r2SCAN predicts that cubic Ti3SiC4 [P-43m, #215] has a volume of 12.5 Å³ per atom.
PBE predicts that half-Heusler YPtSb has a volume of 24.1 Å³ per atom. As measured, it has a volume of 23.05 Å³/atom (diffraction).
AM05 predicts that tetragonal MgZr2N3Cl [P4/mmm, #123] has a volume of 13.6 Å³ per atom.
PBEsol predicts that monoclinic Fe3Ni2 [C2/m, #12] has a volume of 10.9 Å³ per atom.
MACE-MPA-0 (machine-learned potential) gives rhombohedral Sr2LaRuO6 [R-3, #148] ((11-20)-plane biaxial strain: +3%) a volume of 15.6 Å³ per atom.
GFN1-xTB (tight binding) predicts that monoclinic GaAl2P3 [Cc, #9] has a volume of 21.8 Å³ per atom.
PBEsol gives rhombohedral IrCo [R-3m, #166] ((0001)-plane biaxial strain: +0.5%) a volume of 12.5 Å³ per atom.
PBEsol gives hexagonal CoPd [P-6m2, #187] (-0.75% uniaxial deformation along [0001]) a volume of 12.7 Å³ per atom.
PBEsol gives GaAl5N3P3 [P3m1] a volume of 14.9 Å³ per atom.
LDA predicts that fluorite-type CoSi2 [Fm-3m] has a volume of 12.3 Å³ per atom. Measurements on CoSi2 (Fm-3m) find a volume of 12.87 Å³/atom (diffraction).
PET-OMAD-S (machine-learned potential) gives hexagonal Zr4InAlN2 [P-6m2, #187] ((0001)-plane biaxial strain: +2%) a volume of 17.0 Å³ per atom.
PET-OMat-S (machine-learned potential) gives cubic LuFeTe3 [Pm-3m, #221] a volume of 27.3 Å³ per atom.
MACE-MPA-0+D3(BJ) (machine-learned potential) predicts that rhombohedral C5SiN8 [R-3m, #166] has a volume of 6.6 Å³ per atom.
PBEsol gives hexagonal Sc6CoTe2 [P-62m, #189] a volume of 20.8 Å³ per atom.
PET-OMAD-S+D3(BJ) (machine-learned potential) gives monoclinic AuInCl4 [C2/m, #12] a volume of 23.7 Å³ per atom.
r2SCAN predicts that hexagonal IrCu [P-6m2, #187] ((0001)-plane biaxial strain: +1.5%) has a volume of 13.5 Å³ per atom.
PBEsol predicts that monoclinic Na3MnCPO7 [P2_1/m, #11] (-2% uniaxial deformation along [001]) has a volume of 11.9 Å³ per atom. In experiments on unstrained Na3MnCPO7 (P21/m), the volume is 12.04 Å³/atom (diffraction).
MACE-MPA-0 (machine-learned potential) predicts that hexagonal PbVS3 [P6_3/mmc, #194] has a volume of 20.4 Å³ per atom.
PBEsol predicts that TaAl [P4/mmm] has a volume of 16.4 Å³ per atom.
PBE predicts that orthorhombic PtNiGeSi [Pmn2_1, #31] (+2% uniaxial deformation along [010]) has a volume of 14.7 Å³ per atom.
MACE-MPA-0 (machine-learned potential) predicts that hexagonal Ce [P6_3/mmc, #194] (remark: doubtful: it relaxed to a cell whose proportions differ from the given one's by over 8%) has a volume of 26.6 Å³ per atom. In experiments on Ce (Fm-3m), the volume is 34.37 Å³/atom (diffraction).
PBEsol predicts that orthorhombic Sr2SnTiO6 [Pmm2, #25] has a volume of 12.6 Å³ per atom.
PET-OMAD-S (machine-learned potential) gives hexagonal NbTiAlC [P6_3mc, #186] a volume of 13.9 Å³ per atom.
vdW-DF-C09 gives GeSe2 [P-3m1] a volume of 22.2 Å³ per atom.